First-principles data

With DFT (PBE), we obtain for Cl2Hf7N6O4 (P-3m1) a V/N of 14.1 A^3/atom.
Calculations on Be3Cu2Y (P6/mmm) with DFT (r2SCAN) yield a V/N of 12.8 A^3/atom.
With DFT (r2SCAN), we obtain for AuGeLu (Pnma) a V/N of 19.4 A^3/atom. Experimentally, AuGeLu (P63mc) has a volume of 19.68 Å³/atom (diffraction).
Calculations on H2OSi (I4_1) with r2SCAN+D4 yield a V/N of 12.7 A^3/atom.
With DFT (PBE), we obtain for SiTiY (Pnma) a V/N of 20.5 A^3/atom.
With r2SCAN+rVV10, we obtain for Cl5Rb3Zn (Fm-3m) a V/N of 36.2 A^3/atom.
Calculations on AuScSe2 (R-3m) with r2SCAN+rVV10 yield a V/N of 25.6 A^3/atom.
With DFT (r2SCAN), we obtain for CsPt3Tl (P-3m1) a V/N of 36.4 A^3/atom.
With DFT (r2SCAN), we obtain for CoH5Sr2 (I4mm) a V/N of 12.8 A^3/atom.
Calculations on Co2O3 (R-3c) with DFT (r2SCAN) yield a V/N of 8.4 A^3/atom.
Calculations on LiN2Nb (I4_1/amd) with DFT (r2SCAN) yield a V/N of 10.0 A^3/atom.
With DFT (PBE), we obtain for FeO4P (Cc) a V/N of 17.9 A^3/atom. As measured, FeO4P (P3121) has a volume of 13.73 Å³/atom (diffraction).